{"formula": "Co7RhNi2", "sg": "P3m1, no. 156", "xc": "MACE-MPA-0 (machine-learned potential)", "volume [Å³/atom]": 11.4}
{"formula": "K3TeO3F3", "sg": "R3", "case": "+3% biaxial strain in the (0001) plane", "xc": "HSE06", "volume [Å³/atom]": 18.0}
{"formula": "Ga3PBi2", "sg": "P4/mmm, no. 123", "xc": "HSE06", "energy of formation [eV/atom]": 0.20}
{"formula": "C4Cl6Ge2O4Ru", "sg": "P21/c, no. 14", "xc": "r²SCAN+rVV10", "remark": "doubtful", "hole mass (harmonic mean over directions) [m_e]": 4.120}
{"formula": "AuAlGeSe4", "sg": "I-4, no. 82", "xc": "LDA", "mean electron mass [m_e]": 0.11}
{"formula": "Ti2Rh3", "sg": "Immm, no. 71", "xc": "PET-MAD-S 1.6 (machine-learned potential)", "volume [Å³/atom]": 14.7}
{"formula": "MgAgHg2Te4", "sg": "Ama2, no. 40", "xc": "PBEsol", "density of states within about 0.4 eV of the Fermi level [states/eV per atom]": 0.442, "shear modulus (Hill average) [GPa]": 9.36, "Young's modulus (Hill average) [GPa]": 26.14, "Poisson's ratio (Hill average)": 0.397, "longitudinal speed of sound in a polycrystal [km/s]": 2.883, "transverse speed of sound in a polycrystal [km/s]": 1.193}
{"formula": "Mn2Ti3GaS8", "sg": "R-3m, no. 166", "xc": "r²SCAN", "remark": "not the ground state; doubtful", "elastic constant C44 [GPa]": 26.58, "Poisson's ratio (Hill average)": 0.331, "longitudinal speed of sound in a polycrystal [km/s]": 5.912, "transverse speed of sound in a polycrystal [km/s]": 2.973, "elastic Debye temperature [K]": 369.8}
{"formula": "cubic spinel MgMn2O4", "sg": "Fd-3m", "xc": "PBEsol", "volume [Å³/atom]": 10.7, "experiment": "MgMn2O4 (I41/amd): volume = 10.88 Å³/atom (diffraction)"}
{"formula": "ordered Li0.5Na0.5BiTe2", "sg": "Imma, no. 74", "case": "Imma order with 62% unlike pairs", "xc": "r²SCAN", "volume [Å³/atom]": 30.9}
{"formula": "PrAg2Ga2", "sg": "I4/mmm, no. 139", "xc": "BEEF-vdW", "density of states within about 0.2 eV of the Fermi level [states/eV per atom]": 3.290, "spin polarisation near the Fermi level [%]": 78.34, "largest spin moment on one atom [μB]": 2.180}
{"formula": "Hf4InC3", "sg": "P63/mmc, no. 194", "xc": "HSE06", "remark": "doubtful: it includes the strain energy of another functional's geometry", "energy of formation [eV/atom]": -1.00}
{"formula": "Al3N2As", "sg": "Cmc21, no. 36", "case": "+2.25% biaxial strain in the (001) plane", "xc": "GLLB-SC", "mean electron mass [m_e]": 0.37}
{"formula": "Lu4BiSbS4", "sg": "P4/mmm, no. 123", "xc": "PBEsol", "energy of formation [eV/atom]": -1.22}
{"formula": "hexagonal close-packed aluminium", "xc": "HSE06", "density of states within about 0.2 eV of the Fermi level [states/eV per atom]": 0.365, "mean Fermi velocity [10⁵ m/s]": 16.93}
{"formula": "Mg2Y3Sn", "sg": "P-3m1, no. 164", "xc": "r²SCAN", "volume [Å³/atom]": 26.7}